PBE+U gives TlCrW2O8 (P-3m1, No. 164) a unit-cell edge length a of 5.798 Å and a cell parameter along the c axis of 7.634 Å.
DFT-PBEsol predicts that FeCoPd (P3m1) (-2% uniaxial strain along [0001]) has a volume per atom of 12.3 Å^3/atom.
MS2 gives MnCuGa2 (P4/mmm, No. 123) a density of electronic states g(E) within roughly 0.2 eV on either side of the Fermi level of 0.338 states/eV per atom, an average band velocity magnitude at EF of 5.800 10⁵ m/s, a spin polarisation in the vicinity of the Fermi level of 21.40 % and a maximum spin magnetic moment on a single atom of 2.481 Bohr magnetons.
DFT-PBEsol predicts that Lu2VCrO6 (P4/mmm, No. 123) has a net magnetic moment μ of 0.42 μB/atom.
DFT-r2SCAN gives CuNi2AuSn2 (P-3m1, No. 164) a density of electronic states g(E) within roughly 0.2 eV on either side of the Fermi level of 0.300 states/eV per atom.
WC gives NaLiCu2Se2 (P4mm) an elastic tensor component C33 of 49.27 GPa, an elastic tensor component C44 of 17.77 GPa, a Poisson's ratio (Voigt–Reuss–Hill average) of 0.292, a polycrystalline longitudinal sound velocity of 3.714 km/s, a polycrystalline shear wave velocity of 2.012 km/s and an elastic-constant Debye temperature TD of 257.1 K.
DFT-r2SCAN gives La2ScTiO6 (P4/mmm, No. 123) (remark: doubtful: it includes the strain energy of another functional's geometry) a formation energy per atom of -3.58 eV/atom.
DFT-PBE gives CaGa2P2 (P63/mmc) (+0.8% biaxial strain in the (0001) plane) a ΔE vs. the undeformed cell of 1.103 meV atom⁻¹ and an average in-plane normal stress (+ tensile, − compressive) of 1.146 GPa.
DFT-PBEsol gives InAlO3 (R3c) (+4.5% biaxial strain in the (11-20) plane) a calculated smallest direct gap of 2.112 eV.
DFT-PBE gives SnGeSiN4 (Pm, No. 6) (+2% (001) biaxial strain, out-of-plane dimension fixed) (remark: doubtful) a directionally averaged hole effective mass (harmonic mean) of 2.056 m_e and a ΔE vs. the undeformed cell of 11.41 meV atom⁻¹.
DFT-PBE gives InAl2Sb3 (P3m1) a GH of 25.42 GPa, an E_VRH of 64.18 GPa, an elastic tensor component C11 of 83.10 GPa, an elastic tensor component C12 of 28.17 GPa and an elastic tensor component C13 of 23.28 GPa.
PET-OMAD-S+D3(BJ) (machine-learned potential) gives a 2D form of LiBiCl4 (+0.75% equibiaxial in-plane strain) a ΔE vs. the undeformed cell of 0.391 meV atom⁻¹ and a mean normal membrane stress (tension positive) of 0.195 N/m.
mBJ gives anhydrite (CaSO4) (Cmcm, No. 63) (remark: doubtful) a directionally averaged hole effective mass (harmonic mean) of 4.787 m_e.
SCAN gives zinc-blende GaP (F-43m) a volume per atom of 20.5 Å^3/atom. In the lab, it shows a volume of 20.24 Å³/atom (diffraction).
DFT-r2SCAN gives SiGeO4 (P1) an average electron effective mass of 0.58 m_e.
r2SCAN+rVV10 predicts that half-Heusler YNiBi (F-43m, No. 216) ((001) in-plane biaxial strain of +3%) has a ΔE vs. the undeformed cell of 24.18 meV atom⁻¹ and an average in-plane normal stress (+ tensile, − compressive) of 5.501 GPa.
DFT-PBEsol gives B4As3Sb (Cm) (-3% biaxial strain in the (001) plane, other dimensions held) a lowest q = 0 optical phonon frequency ν_opt (minus sign if imaginary) of 108.8 cm⁻¹.
DFT-PBEsol predicts that CoPd (P-6m2, No. 187) has a net magnetic moment μ of 1.11 μB/atom. Experimentally, CoPd (phase not stated) has a saturation moment per atom of 1.16 μB.
PET-OMat-S (machine-learned potential) predicts that WAl2 (Fm-3m, No. 225) (remark: without LO-TO splitting) has a highest-frequency Γ mode without LO–TO splitting of 265 cm⁻¹.
GW (G₀W₀@PBE) predicts that Sn2S3Te (C2) has a calculated smallest direct gap of 2.493 eV.
SCAN predicts that Nb8Al2C3N3 (P-3m1, No. 164) has a calculated energy band gap of 0.00 eV.
r2SCAN+rVV10 predicts that Hg5SeTe4 (R3m, No. 160) (remark: doubtful: it includes the strain energy of another functional's geometry) has a formation energy per atom of -0.16 eV/atom.
PET-OMAD-S (machine-learned potential) gives Sc4Se3Te3 (C2, No. 5) a GH of 16.08 GPa, an E_VRH of 41.34 GPa, a Poisson's ratio (Voigt–Reuss–Hill average) of 0.285, a polycrystalline longitudinal sound velocity of 3.193 km/s, a polycrystalline shear wave velocity of 1.750 km/s and an elastic-constant Debye temperature TD of 197.9 K.
rVV10 gives VCl3 (R-3) (+1% biaxial strain in the (0001) plane) (remark: not the ground state) a lattice strain Δd/d0 of the (0001) planes of -0.444 %.